First-principles data

Zr3Pt3Sb4 in I-43d by AMSET without the carriers' screening of phonons (r2SCAN's bands fitted to HSE06's, with spin-orbit coupling) → share of polar phonons in the pure crystal's scattering of electrons at 300 K 89 %, ratio of the best axis's peak power factor with electrons at 300 K by AMSET to the worst axis's at that doping 1.0, peak power factor with electrons at 300 K by AMSET along the best axis 21.9 μW/(cm K²), conductivity with 10¹⁹ electrons per cm³ at 300 K by AMSET 179 S/cm, mobility with 10¹⁹ electrons per cm³ at 300 K by AMSET 112 cm²/(V s)
Y3SbTe6 in C2/m by r2SCAN+rVV10 → static permittivity 42
Sr2CaAs2 in I-42d by r2SCAN+rVV10 → volume 30 Å³/atom
Na11Bi5O11 in Cm by r2SCAN+rVV10 → net moment 0.0 μB/atom
MoRe2Os in Pmm2 by DFT-r2SCAN → energy of formation 0.1 eV/atom
Sn3W2O9 in P21/c by DFT-r2SCAN → energy of formation -1.9 eV/atom
LaIr4Ge3P9 in R3, temperature: 300, mass of: La, mass: 300.0 by Boltzmann equation in r2SCAN, with La's mass set to 300 → mean lattice thermal conductivity at 300 K by the Boltzmann equation in r2SCAN, with one element's mass changed 12.26 W/(m K), lattice thermal conductivity in its best direction at 300 K by the Boltzmann equation in r2SCAN, with one element's mass changed 12.76 W/(m K), lattice thermal conductivity in its worst direction at 300 K by the Boltzmann equation in r2SCAN, with one element's mass changed 12.01 W/(m K), ratio of the best direction's lattice thermal conductivity to the worst's at 300 K by the Boltzmann equation in r2SCAN, with one element's mass changed 1.06, mean lattice thermal conductivity with one isotope of each element at 300 K by the Boltzmann equation in r2SCAN, with one element's mass changed 12.43 W/(m K), mean width of the phonons, as a share of their frequency, at 300 K by the Boltzmann equation in r2SCAN, with one element's mass changed 0.40 %
ordered In0.875Al0.125Sb in F-43m by r2SCAN+rVV10 → energy of formation -0.2 eV/atom
GaAl4Sb4As in I-4 by DFT-r2SCAN → volume 28 Å³/atom
CsYO2 in P63/mmc by r2SCAN+rVV10 → volume 18 Å³/atom
Si3B4O12 in C2 by r2SCAN+rVV10 → change of the mean refractive index with pressure 11.75 10⁻³ per GPa, largest stress-optic coefficient 11.9 per TPa, largest acousto-optic figure of merit for longitudinal sound 6.66 10⁻¹⁵ s³/kg, largest Brillouin figure n⁷p²/ρv 231 10⁻⁹ m² s/kg
Ba2CuWO6 in C2/m by r2SCAN+U → bulk modulus 110 GPa
Mg4ZnSeS4 in R3m by DFT-HSE06 → theoretical band gap 3.2 eV
SrAlH5 in P212121 by DD-RSH-CAM with spin-orbit coupling → theoretical excess of the least direct gap over the band gap by DD-RSH-CAM 0.10 eV
HfGeC6 in P63mc by DFT-r2SCAN → largest coupling of a longitudinal thickness vibration 1.7 %, largest longitudinal piezoelectric strain coefficient 1.2 pC/N, largest longitudinal piezoelectric stress coefficient 0.48 C/m², largest transverse coefficient e31,f of a clamped film 0.38 C/m², largest longitudinal piezoelectric voltage coefficient 11.1 mV m/N, largest harvesting figure e31,f²/ε 1.1 GPa
ZnSb2 in Pbca by DFT-r2SCAN → bulk modulus 44 GPa
Co4Rh2O9 in P-3c1 by DFT-r2SCAN → volume 9 Å³/atom
BaAg8 in Imm2 by DFT-r2SCAN → highest vibration at Γ, without the longitudinal shift 190 cm⁻¹, lowest optical vibration 21 cm⁻¹, frequency of Ba in step with its own copies 56 cm⁻¹
WTeSe in P-3m1 by r2SCAN+rVV10 → shear modulus 35 GPa, Young's modulus 84 GPa
HgCdZn in C2/c by r2SCAN+rVV10 → volume 20 Å³/atom
potassium tantalate (KTaO3) in Pm-3m by DFT-r2SCAN → electronic permittivity 4.91, lowest optical vibration at Γ 28 cm⁻¹, highest vibration at Γ, with the longitudinal shift 799 cm⁻¹; vs measured: electronic permittivity = 4.3 (single crystal, infrared reflectivity)
AgBeAlO3 in P3m1 by DFT-r2SCAN → shear modulus 78 GPa, Young's modulus 206 GPa
thallium tetrafluoroborate (TlBF4) in Pnma by r2SCAN+rVV10 → bulk modulus 26 GPa; vs measured: bulk modulus = 16.8 GPa
V3(O2)F13 in P-1 by BSE on r2SCAN → linear dichroism of the O K edge 10.78 Mb, depth of the O K edge's first peak under the conduction band by the Bethe-Salpeter equation 3.8 eV